Simulation summary

[B1WC] PNO [Cc]: computed minimum direct band gap = 7.110 eV
[DFT (r2SCAN)] tetragonal Cu2Ti3 [I4/mmm], at p = 4 GPa: wavenumber of the lowest-lying optical phonon at the Brillouin zone centre (negative if imaginary) = 157.7 cm-1
[DFT (r2SCAN)] tetragonal Pd2ZrSr [P4/mmm]: N(E) within ~0.2 eV of EF = 0.588 states/eV per atom, average band velocity magnitude at EF = 4.449 10⁵ m/s
[DFT (LDA)] PtPd2Cd [P4/mmm], on the lattice of PtPd2In: N(E) within ~0.2 eV of EF = 0.886 states/eV per atom, average band velocity magnitude at EF = 3.668 10⁵ m/s
[rVV10] WSe2 [P63mc] (remark: without LO-TO splitting): highest Γ-point phonon frequency = 290 cm-1 [expt.: WSe2 (P63/mmc): highest zone-centre phonon 310 cm⁻¹ (resonant Raman scattering)]
[WC] Hf2N2Se [Immm] (remark: doubtful: it includes the strain energy of another functional's geometry): relative energy E_rel (reference: P63/mmc structure) = 71.20 meV per atom
[SevenNet-0 (machine-learned potential)] rhombohedral Al2Ru5 [R-3m] (remark: without LO-TO splitting): highest Γ-point phonon frequency = 321 cm-1
[Stillinger-Weber (force field)] rhombohedral HgCd4Te5 [R3m]: wavenumber of the lowest-lying optical phonon at the Brillouin zone centre (negative if imaginary) = 26.90 cm-1
[SCAN] CsCl-type CuPd, at p = 8 GPa: volume per atom = 12.7 Å³/atom [expt.: CuPd (Pm-3m) at ambient pressure: volume 13.34 Å³/atom (diffraction)]
[GFN1-xTB (tight binding)] bulk Janus 3R-MoSSe, -1.5% (0001) biaxial strain (remark: doubtful: it relaxed to a cell whose proportions differ from the given one's by over 8%): computed bandgap energy = 1.25 eV [expt.: MoSSe (Janus 1H monolayer, P3m1): optical gap 1.75 eV (monolayer, 77 K, photoluminescence)]
[HSE06+D3] monoclinic Al2SeSCl2 [Pm]: computed bandgap energy = 4.71 eV
[DFT (r2SCAN)] monoclinic PbCa3Te2Br4 [Pm]: harmonic average of the effective mass of holes over crystal directions = 0.786 mₑ
[DFT (r2SCAN)] SrCu2SiS4 [I-42m] (remark: without LO-TO splitting): highest Γ-point phonon frequency = 520 cm-1
[DFT (PBEsol)] orthorhombic Al2BaTe4 [Cccm]: static dielectric constant = 10.6
[DFT (r2SCAN)] orthorhombic NiZr3O [Cmcm]: N(E) within ~0.4 eV of EF = 0.664 states/eV per atom
[DFT (PBEsol)] tetragonal Zn4SeTe3 [I-42m]: Debye characteristic temperature from elastic data = 234.8 K
[DSH] cubic LiRbSeO4 [F-43m]: computed bandgap energy = 9.15 eV
[DFT (LDA)] MoSi2-type PdTi2: ab-plane ρ × λ = 10.15 10⁻¹⁶ Ω m², (ρλ)_c = 13.22 10⁻¹⁶ Ω m²
[DFT (r2SCAN)] Ni5Au [P4/mmm]: wavenumber of the lowest-lying optical phonon at the Brillouin zone centre (negative if imaginary) = 74.40 cm-1
[MS2] hexagonal Au5Mn [P-62m], at p = 9 GPa: N(E) within ~0.2 eV of EF = 0.368 states/eV per atom, spin polarization P close to the Fermi level = -23.47 %, max. atomic spin moment ms = 4.120 μB
[RPA@r2SCAN] TaRhFe [P63/mmc]: E_f = -0.21 eV atom⁻¹
[r2SCAN-L] tetragonal Pt5TiP [P4/mmm], +2.25% shear deformation between [110] and [001]: computed bandgap energy = 0.00 eV
[hybrid DFT (HSE06)] orthorhombic Cd2SrO3 [Cmmm]: computed minimum direct band gap = 2.252 eV
[rVV10] rhombohedral TaBTe [R-3m]: wavenumber of the lowest-lying optical phonon at the Brillouin zone centre (negative if imaginary) = 72.55 cm-1